{"formula": "B19 MoIr", "sg": "Pmma", "xc": "DFT-LDA", "mean atomic volume [Å³/atom]": 14.3, "experimental value": "volume = 14.64 Å³/atom (diffraction)"}